Calculated properties

1. Sc3FeGa3Ge2 [P-62m]: r²SCAN cell length a 6.652 angstrom, c 3.959 angstrom, mass per unit volume 5.965 g/cm3, mean nearest-neighbor separation 2.583 angstrom, smallest first-neighbour distance of gallium 2.509 angstrom, first-shell Ga bond distance (max.) 2.671 angstrom
2. Ti4InGaC2 [R-3m]: GGA-PBEsol ΔH_f -0.8 eV atom⁻¹
3. rock-salt TaC [Fm-3m]: r²SCAN c44 193.0 GPa, VRH Poisson's ratio 0.223, longitudinal sound velocity v_l (polycrystalline) 6.711 km/s, aggregate shear-wave velocity V_S 4.006 km/s, Debye temperature from elastic constants 591.7 K; vs expt.: C44 = 190 GPa (B1, single crystal, neutron data), Poisson's ratio = 0.24 (experiment of Brown et al. 1966), Debye temperature = 590 K (rock salt, powder, calorimetric, specific heat)
4. Ba3NiN2O [P4/mmm]: SevenNet-l3i5 (machine-learned potential) lowest zone-center optical phonon frequency (negative if imaginary) 16.68 cm-1
5. wurtzite MgS [P63mc]: GGA-PBEsol relative energy vs. the sphalerite-type polymorph -9.37 meV/atom
6. Ca2NiPdO6 [R-3], ordering with R-3 symmetry, 100% of pairs unlike: PET-MAD-S 1.6 (machine-learned potential) bulk modulus B 145 GPa
7. Pb4ZnSeTe4 [R3m]: GGA-PBEsol theoretical band-gap energy 0.2 eV
8. Zn3Sb2 [R-3c]: HSE06 theoretical band-gap energy 0.0 eV
9. InZrSc5Sn [Amm2]: r²SCAN cell volume per atom 23 Å³/atom
10. Co2CuIn2 [I4/mmm], uniaxially strained by +2.4% along [100]: GGA-PBEsol magnetic moment 0.6 Bohr magnetons per atom
11. MnFe3Al4 [P4/mmm]: HSE06 (remark: doubtful: it relaxed to a cell whose proportions differ from the given one's by over 8%) density of electronic states g(E) within roughly 0.2 eV on either side of the Fermi level 0.290 states/eV per atom, spin polarisation in the vicinity of the Fermi level -49.57 %, highest spin moment of any atom 3.946 μ_B
12. MnCo5P [P4/mmm]: MACE-MPA-0 (machine-learned potential) cell volume per atom 11 Å³/atom
13. V5Zn2Al [I4/mmm]: optB88-vdW (remark: doubtful: it includes the strain energy of another functional's geometry) ΔH_f -0.1 eV atom⁻¹
14. NbMoTi2O8 [C222]: GGA-PBEsol theoretical band-gap energy 0.0 eV
15. BaSbO3 [C2/m], lattice fixed to that of BaBiO3: HSE06 mean nearest-neighbor separation 2.245 angstrom, average of the 6 shortest interatomic distances from the Sb site 2.180 angstrom
16. W2MoSiC4 [P3m1], -2% (0001) biaxial strain: GGA-PBEsol cell volume per atom 12 Å³/atom
17. LaZrNi2Ge2 [P-3m1]: r²SCAN cell volume per atom 18 Å³/atom
18. Ta5Fe [Cmmm], magnetic ordering: ferromagnetic: r²SCAN cell volume per atom 17 Å³/atom
19. Tl3SeO4F [I4/mcm], +2.4% uniaxial strain along [001]: CHGNet 0.3.0 (machine-learned potential) elastic strain energy 0.656 meV/atom, tension-positive uniaxial stress 0.507 GPa
20. TaRh [Pm-3m]: LDA ΔH_f -0.2 eV atom⁻¹
21. LiSr2AuO4 [P4/mmm]: vdW-DF2 hole effective mass m_h* harmonically averaged over directions 1.534 m₀, Voigt–Reuss–Hill shear modulus 38.08 GPa, VRH-averaged elastic modulus E 99.29 GPa, c11 211.8 GPa, c12 43.82 GPa
22. LiRuPb2O6 [R3]: HSE06 theoretical band-gap energy 0.0 eV
23. MnPt5Zn4 [P4/mmm]: rVV10 ΔH_f -0.5 eV atom⁻¹
24. MoCo4Al5 [P4/mmm], +2.4% biaxial strain in the (001) plane, other dimensions held: r2SCAN+SOC theoretical band-gap energy 0.0 eV